DFT results

crystal	space group	system	method	remark	result	experiment
ordered Si0.5Sn0.5	Pmma	-	GFN1-xTB (tight binding)	-	average volume per atom 19.4 Å³/atom	-
TiAlO3	P6_3/mmc	-	SCAN	doubtful: the average over energy may be far from the value at the Fermi level itself, and can even change the other way	DOS near EF (about ±0.2 eV) 0.383 states/eV per atom	-
GaAlCO	P3m1	at 20 GPa	DFT (LDA)	doubtful: the average over energy may be far from the value at the Fermi level itself, and can even change the other way	DOS near EF (about ±0.2 eV) 0.103 states/eV per atom	-
CdI2-type magnesium iodide	P-3m1	+1.6% biaxial strain in the (0001) plane	r2SCAN+D3(BJ)	-	average volume per atom 35.2 Å³/atom	unstrained MgI2 (P-3m1): volume = 34.18 Å³/atom (150 K, diffraction)
Ag3Sb	Pmm2	+3% shear strain between [001] and [010]	SCAN	-	DOS near EF (about ±0.2 eV) 0.280 states/eV per atom; average electron speed at the Fermi level 9.635 10⁵ m/s	-
thortveitite-type indium germanate	C2/m	-	DFT-r2SCAN	-	harmonic average of the effective mass of holes over crystal directions 1.384 m0	-
WMnB8	P2/m	on the lattice of CrMnB8	DFT (LDA)	-	DOS near EF (about ±0.2 eV) 0.232 states/eV per atom; spin polarization around the Fermi energy 21.90 %; largest local spin magnetic moment μ_spin 0.420 μB	-
platinum dialuminide	P-3m1	-	DFT-PBE	-	DOS near EF (about ±0.2 eV) 0.341 states/eV per atom	-